First-principles data

BaTiS3 (Amm2)
functional: SCAN
heat of formation: -1.9 eV atom⁻¹

SnGe2SiO8 (#5)
functional: DFT-PBEsol
hole effective mass mh* harmonically averaged over directions: 3.210 m₀

H4CoO2Cl2 (#12)
functional: DFT-PBEsol
volume per atom: 13 Å3/atom
measured: volume 12.24 Å³/atom (298 K, diffraction)

VSn3S8 (#10), -0.75% uniaxial deformation along [100]
functional: PBE+D3(BJ)
volume per atom: 21 Å3/atom